[hybrid DFT (HSE06)] CrB4 (space group Immm), +1.6% uniaxial strain along [100], other dimensions held (remark: without LO-TO splitting): highest-frequency Γ mode without LO–TO splitting = 986 1/cm
[DFT (r2SCAN)] BiTaGa2O8 (space group Cmmm, #65) (remark: without LO-TO splitting): highest-frequency Γ mode without LO–TO splitting = 819 1/cm
[MACE-MPA-0 (machine-learned potential)] Cd3Mg3S4Te2 (space group P3m1, #156), on the lattice of Mg3Zn3S4Te2 (remark: without LO-TO splitting): highest-frequency Γ mode without LO–TO splitting = 402 1/cm
[PET-OMAD-S (machine-learned potential)] CdAlSbSe (space group R3m) (remark: without LO-TO splitting): highest-frequency Γ mode without LO–TO splitting = 337 1/cm
[hybrid DFT (HSE06)] ordered Mg0.25Zn0.75S0.5Te0.5 (space group C2, #5), +0.8% uniaxial strain along [100] (remark: without LO-TO splitting): highest-frequency Γ mode without LO–TO splitting = 344 1/cm
[PET-MAD-S 1.6 (machine-learned potential)] Al4GaN2As3 (space group R3m, #160) (remark: without LO-TO splitting): highest-frequency Γ mode without LO–TO splitting = 731 1/cm
[DFT (r2SCAN)] ordered InAs0.2Sb0.8 (space group Cm, #8) (remark: without LO-TO splitting): highest-frequency Γ mode without LO–TO splitting = 204 1/cm
[DFT (PBEsol)] ordered Mg0.75Cd0.25O (space group Cmmm, #65), at 10 GPa (remark: without LO-TO splitting): highest-frequency Γ mode without LO–TO splitting = 614 1/cm
[DFT (PBEsol)] PdV8 (space group I4/mmm, #139), at 4.5 GPa (remark: without LO-TO splitting): highest-frequency Γ mode without LO–TO splitting = 342 1/cm
[MACE-MPA-0 (machine-learned potential)] InB4NAs4 (space group R3m, #160) (remark: without LO-TO splitting): highest-frequency Γ mode without LO–TO splitting = 634 1/cm
[DFT (PBEsol)] Li2O (space group P42/mnm, #136), +2% biaxial strain in the (001) plane (remark: without LO-TO splitting): highest-frequency Γ mode without LO–TO splitting = 667 1/cm; vs measured: unstrained Li2O (antifluorite, Fm-3m): highest zone-centre phonon 520 cm⁻¹ (powder, Raman spectroscopy)
[DFT (PBEsol)] BNbO4 (space group I41/amd) (remark: without LO-TO splitting): highest-frequency Γ mode without LO–TO splitting = 972 1/cm
[DFT (r2SCAN)] Zn2STe (space group P3m1), +2.4% biaxial strain in the (11-20) plane, other dimensions held (remark: without LO-TO splitting): highest-frequency Γ mode without LO–TO splitting = 309 1/cm
[DFT (r2SCAN)] AgSr2LiO4 (space group P4/mmm, #123) (remark: without LO-TO splitting): highest-frequency Γ mode without LO–TO splitting = 584 1/cm
[PET-OMat-S (machine-learned potential)] BaCaPBr (space group R-3m) (remark: doubtful: it relaxed to a cell whose proportions differ from the given one's by over 8%; without LO-TO splitting): highest-frequency Γ mode without LO–TO splitting = 258 1/cm
[SOGGA] Cu2HgSiSTe2Se (space group Cm), +1.2% shear strain between [001] and [010] (remark: without LO-TO splitting): highest-frequency Γ mode without LO–TO splitting = 453 1/cm
[DFT (PBEsol)] AuBa2N (space group R3m, #160) (remark: without LO-TO splitting): highest-frequency Γ mode without LO–TO splitting = 339 1/cm
[DFT (r2SCAN)] Cd4ZnS3Te2 (space group R3m) (remark: without LO-TO splitting): highest-frequency Γ mode without LO–TO splitting = 317 1/cm
[DFT (r2SCAN)] ScAlN2 (space group R-3m) (remark: without LO-TO splitting): highest-frequency Γ mode without LO–TO splitting = 702 1/cm
[HSEsol] HfNi2Si2 (space group I4/mmm), at 15 GPa (remark: without LO-TO splitting): highest-frequency Γ mode without LO–TO splitting = 577 1/cm
[PET-MAD-S 1.6 (machine-learned potential)] Sc2GeS (space group R-3m, #166) (remark: without LO-TO splitting): highest-frequency Γ mode without LO–TO splitting = 283 1/cm
[DFT (PBEsol)] InZr4MgC2 (space group P-6m2, #187) (remark: without LO-TO splitting): highest-frequency Γ mode without LO–TO splitting = 581 1/cm
[DFT (PBEsol)] MgBa5 (space group P-62m, #189) (remark: without LO-TO splitting): highest-frequency Γ mode without LO–TO splitting = 112 1/cm
[PET-OMAD-S (machine-learned potential)] Sr2RuGa (space group R3m), at 4.5 GPa (remark: without LO-TO splitting): highest-frequency Γ mode without LO–TO splitting = 282 1/cm